First-principles data

tetragonal Rb$_{2}$Cu$_{5}$S$_{6}$ (#115); r2SCAN meta-GGA; formation energy: -0.5 eV/atom
CrVO4 (I41md); HSE06 hybrid DFT; volume: 10 Å³/atom [measured: CrVO4 (Cmcm): volume 11.38 Å³/atom (diffraction)]